{"formula": "TlMgScS3", "sg": "#10", "xc": "r2SCAN+rVV10", "volume [Å³ per atom]": 21.2}
{"formula": "delafossite-type NdCuO2", "xc": "DFT-r2SCAN", "volume [Å³ per atom]": 17.2, "observed": "volume = 16.99 Å³/atom (diffraction)"}
{"formula": "2H-molybdenum disulfide", "xc": "r2SCAN+rVV10", "volume [Å³ per atom]": 18.2, "observed": "volume = 17.86 Å³/atom (diffraction)"}
{"formula": "LiLuO2", "sg": "#141", "xc": "r2SCAN+rVV10", "volume [Å³ per atom]": 11.7}
{"formula": "La2NiOsI", "sg": "#187", "xc": "DFT-r2SCAN", "volume [Å³ per atom]": 27.3}
{"formula": "Cs2PtP2", "sg": "C2/m", "xc": "DFT-r2SCAN", "volume [Å³ per atom]": 34.8}
{"formula": "Na2TiO3", "sg": "#12", "xc": "r2SCAN+U", "volume [Å³ per atom]": 10.9}
{"formula": "Sr4NiO5", "sg": "#166", "xc": "r2SCAN+U", "volume [Å³ per atom]": 15.2}
{"formula": "KAgLu2Se4", "sg": "#74", "xc": "DFT-r2SCAN", "volume [Å³ per atom]": 25.4}
{"formula": "Mg2Ni4PtO8", "sg": "#139", "xc": "r2SCAN+U", "volume [Å³ per atom]": 10.0}
{"formula": "Nb2WOs5", "sg": "Cmmm", "xc": "DFT-r2SCAN", "volume [Å³ per atom]": 15.3}
{"formula": "Sr2Ge3O8", "sg": "#166", "xc": "DFT-HSE06", "volume [Å³ per atom]": 12.6}
{"formula": "LiMn(O2)(PO4)", "sg": "C2/m", "xc": "r2SCAN+U", "volume [Å³ per atom]": 10.6}
{"formula": "RbLiAl2Se4", "sg": "#9", "xc": "HSEsol", "volume [Å³ per atom]": 26.7}
{"formula": "cubic vacancy-ordered double perovskite rubidium hexaiodostannate", "xc": "HSEsol", "volume [Å³ per atom]": 42.4, "observed": "volume = 43.36 Å³/atom (diffraction)"}
{"formula": "USeS", "sg": "#189", "xc": "DFT-r2SCAN", "volume [Å³ per atom]": 22.1}